Q: What does r2SCAN+U give for CrVO3 (space group R3c) (remark: the magnetic order is undecided)?
A: The net magnetic moment μ is 0.00 μ_B/atom.

Task: estimate the DFT-r2SCAN result for AsMnNi (space group F$\bar{4}$3m).
Answer: lattice mismatch strain with MgAl$_2$O$_4$(001) for the best simple match that retains symmetry 1.9 %

Task: estimate the DFT-r2SCAN result for minrecordite C$_2$CaO$_6$Zn.
Answer: volume 10.7 Å^3/atom

Task: estimate the DFT-r2SCAN result for AlBaF$_7$Sr (space group P4/nmm).
Answer: crystallographic density D$_x$ 4.48 g/cm³, energy above the convex hull of competing phases 54 meV per atom and cohesive energy 5.43 eV atom⁻¹

Q: What does DFT-r2SCAN give for Mn$_7$NiSn (space group P3m1)?
A: The formation energy per atom is -0.06 eV atom⁻¹.

Task: estimate the DFT-r2SCAN result for O$_6$SrTc$_2$ (space group P4$_2$/mnm).
Answer: volume 12.5 Å^3/atom

Q: What does DFT-r2SCAN give for CuLa$_2$NiO$_5$ (space group P4/mmm)?
A: The maximum local magnetic moment is 1.31 μB, the saturation magnetic polarisation J$_s$ is 0.00 T and the E(lowest non-FM order) − E(FM) is -51 meV per magnetic atom.

Task: estimate the r2SCAN+U result for FeNaO$_2$ (space group I$\bar{4}$2d).
Answer: net magnetic moment μ 0.00 μ_B/atom
Experiment gives FeNaO2 (R-3m) a saturation moment per atom of 1.25 μB (in a saturating field, pulsed-field magnetization to 25 T).